DFT results

CdN₂Si [P6̄m2]
functional: PBE
cell volume per atom: 13 A^3/atom

GeIn₂S₂Te₂ [I4̄m2], keeping the GeAs₂S₂Te₂ lattice
functional: vdW-DF-cx
theoretical band gap: 0.0 eV

Sc3InAl2N6 [C2]
functional: PET-OMat-S (machine-learned potential)
cell volume per atom: 11 A^3/atom

ordered Hf₀.₅Ti₀.₅O₂ [P2₁/m]
functional: r2SCAN
theoretical smallest valence-to-conduction band gap at the same k-point: 4.087 eV

PdPtTi₆ [P4/mmm]
functional: r2SCAN
N(E) within ~0.2 eV of E_F: 1.507 states/eV per atom

ordered NiGe₀.₂₅Si₀.₇₅ [Pm], uniaxially strained by +2% along [010]
functional: PBEsol
theoretical band gap: 0.0 eV

TlI [Fm-3m]
functional: PBE
theoretical band gap: 2.2 eV
expt.: TlI (Cmcm): band gap = 2.87 eV (single crystal, 2 K, polarised reflectance)

MgLaHg2 [Fm-3m]
functional: PBE
theoretical band gap: 0.0 eV

CuMnO₂ [P1̄], P = 10 GPa
functional: PBEsol
largest atomic spin magnetic moment: 3.342 μB
expt.: CuMnO2 (triclinic, magnetically ordered, P-1) at ambient pressure: ordered moment = 3.05 μB (powder, for Mn, earlier neutron diffraction)

matlockite-type BaClF
functional: PBE
cell volume per atom: 24 A^3/atom
expt.: volume = 23.25 Å³/atom (diffraction)

Sr2CoTeO6 [I4/m]
functional: HSE06
net magnetic moment μ: 0.3 Bohr magnetons per atom

AlInO₄Zn [Imma]
functional: HSE03
theoretical smallest valence-to-conduction band gap at the same k-point: 3.607 eV

carbon [Fd3̄m], P = 2 GPa
functional: PBEsol
reciprocal of the direction-averaged inverse hole effective mass: 0.340 m₀
expt.: C (diamond, Fd-3m): hole mass = 1.1 m_e (single crystal, effective mass from Hall data, natural p-type, Hall measurements)

PbSi₇ [R3m]
functional: PET-OMAD-S (machine-learned potential)
cell volume per atom: 22 A^3/atom

LiNaSe₄V₂ [P2/m], uniaxially strained by -0.75% along [001]
functional: PBEsol
unit-cell parameter a: 6.473 Å
unit cell dimension b: 3.613 Å
c: 6.555 Å
crystallographic density D_x: 4.849 g/cm3
mean nearest-neighbour (NN) spacing: 2.603 Å
d_min(V–first shell): 2.516 Å

AlNb [P6̄m2]
functional: PET-OMat-S (machine-learned potential)
lowest Γ-point phonon frequency excluding acoustic modes (imaginary reported as negative): 203.5 1/cm

HfO₃Zn [Cm]
functional: RPBE
remark: doubtful: it includes the strain energy of another functional's geometry
ΔE_f: -2.4 eV/atom

C₃Hf₂Mo₂N [R3m]
functional: PET-MAD-S 1.6 (machine-learned potential)
remark: without LO-TO splitting
highest optical phonon frequency at Γ: 626 1/cm

AlRh₂ [I4/mmm]
functional: r2SCAN
lowest Γ-point phonon frequency excluding acoustic modes (imaginary reported as negative): 119.8 1/cm

CMo₂N₃Ti₂ [P3m1]
functional: MACE-MPA-0 (machine-learned potential)
Hill shear modulus: 127.8 GPa
E_VRH: 340.0 GPa
c11: 534.7 GPa
c12: 211.6 GPa
c13: 216.2 GPa
c33: 670.6 GPa

CdO₂Sn [P4/nmm], P = 3 GPa
functional: WC
theoretical band gap: 1.0 eV

NbO₈Ru₃ [Cmmm]
functional: WC
remark: doubtful: it includes the strain energy of another functional's geometry
ΔE_f: -1.5 eV/atom

In2GaP2Sb [I4mm]
functional: PBE
ΔE_f: 0.1 eV/atom

Cs₂F₆NiTl [Fm3̄m]
functional: PBE+U
net magnetic moment μ: 0.1 Bohr magnetons per atom

Mg₂N₂Pb [P3̄m1], keeping the CaMg₂N₂ lattice
functional: PBE
lowest Γ-point phonon frequency excluding acoustic modes (imaginary reported as negative): 89.65 1/cm

2H-copper indium oxide
functional: PBE
cell volume per atom: 14 A^3/atom
expt.: CuInO2 (R-3m): volume = 13.60 Å³/atom (diffraction)

SrFeCO2 [P4/mmm], no spin
functional: HSE06
theoretical band gap: 0.0 eV

Au₃Sb₄Y₃ [I4̄3d], (001) in-plane biaxial strain of -2.4%
functional: r²SCAN+rVV10
theoretical band gap: 0.7 eV

Ge₅Si₅Sn₂ [Pm]
functional: GFN1-xTB (tight binding)
remark: without LO-TO splitting
highest optical phonon frequency at Γ: 412 1/cm

ordered Mg₀.₅Zn₀.₅Cl₂ [Cmmm]
functional: TPSS
theoretical band gap: 3.6 eV

ordered W₀.₂₅Mo₀.₇₅ [C2/m], ordered variant in Immm
functional: PET-OMat-S (machine-learned potential)
configurational energy (P2/m ordering taken as zero): -1.438 meV/atom

CK₄PbTe [R3m]
functional: PBE
cell volume per atom: 44 A^3/atom